Calculated properties

According to r²SCAN, TiNbO₃N (P2₁) has an electronic contribution to the dielectric constant from r2SCAN of 8.06.
According to r2SCAN+rVV10, K₂NiP₂ (Cmcm) has a theoretical density of 2.77 g/cm³, an E_hull (compound itself excluded from the hull) of -31 meV atom⁻¹ and an E_coh per atom of 3.35 eV per atom.
At the r2SCAN+rVV10 level, AgHg₂GaS₄ (I4̄2m) shows a net magnetization of 0.00 μ_B/atom.
At the r²SCAN level, the (110) surface of BaGeAs2 (I-42d) shows a VBM depth below vacuum of 3.80 eV.
At the r²SCAN level, Sc₂AsTe (R3̄m) shows a V/N of 23.0 Å³/atom.
According to r2SCANh, cubic PbZrO₃ (Pm3̄m) has a V/N of 14.3 Å³/atom. Measurements on PbZrO3 (Pbam) find a volume of 14.27 Å³/atom (100 K, diffraction).
At the Boltzmann equation in r2SCAN level, Be₂SnGeP₄ (I4̄) shows a r2SCAN BTE coherent share of κ_lat at 300 K of 0.15 %, a κ_ph anisotropy ratio (max/min, 300 K, r2SCAN-BTE) of 1.16, a minimum over directions of the lattice thermal conductivity κ_l at 300 K from r2SCAN Boltzmann transport of 35.66 W m⁻¹ K⁻¹, a r2SCAN Boltzmann-equation mean phonon linewidth relative to frequency at 300 K of 0.27 % and a Tr(κ_L)/3 at 300 K from DFT (r2SCAN) and the Boltzmann transport equation of 39.51 W m⁻¹ K⁻¹.
At the G₀W₀@r2SCAN level, CsRbHgGe (Ama2) shows an onset energy of fast electron-initiated impact ionization (G0W0) of 2.5 eV, a G0W0 onset of fast hole-initiated impact ionisation of 1.4 eV, a G0W0 quasiparticle lifetime of electrons 15 eV above the conduction band minimum of 0.46 fs and a calculated E_g (G0W0, as used in the ionization rates) of 0.94 eV.
According to r²SCAN, a Ni₃GaH(1 0 0) slab (Pm3̄m) (NSP calculation) has a γ_surf of 2.05 J/m2.
At the HSE06 level, Ag₂BeSnS₄ (I4̄) shows a calculated direct band gap of 2.08 eV.
At the r2SCAN+rVV10 level, a CsFeAlH₆(1 1 0) slab (C2/m) (NSP calculation) shows a γ_surf of 0.29 J/m2.
According to r²SCAN, a NiPd₃Si₄(0 1 1) slab (P2₁/m) (NSP calculation) has a γ_surf of 1.44 J/m2.
According to AMSET without the carriers' screening of phonons (r2SCAN's bands fitted to HSE06's, with spin-orbit coupling), ZrI₂ (R3̄m) (temperature: 600, bands: hse06, carriers: electrons, doping: 19) has a Seebeck coefficient calculated with AMSET at 600 K and an electron concentration of 10¹⁹ cm⁻³ of -484 μV/K, a peak n-type thermoelectric power factor S²σ at 600 K from AMSET of 82.3 μW/(cm K²), a peak n-type thermoelectric power factor S²σ at 600 K along the most favorable axis, from AMSET of 91.0 μW/(cm K²), an n-type power factor anisotropy at 600 K (AMSET, best-axis peak over worst-axis value at the same doping) of 1.2 and a peak dimensionless figure of merit for electron carriers at 600 K with an assumed phonon thermal conductivity κ_ph of 2.42.
According to HSE06, AgZn2AlO4 (I-42m) has a formation energy per atom of -1.71 eV per atom.
At the r²SCAN level, Ti6Be2C7 (R-3m) shows a formation energy per atom of -0.84 eV per atom.
At the r2SCAN, without spin-orbit coupling, over all directions level, CaGaB₂O₅(OH) (Pna2₁) shows an electron effective mass of 0.54 mₑ.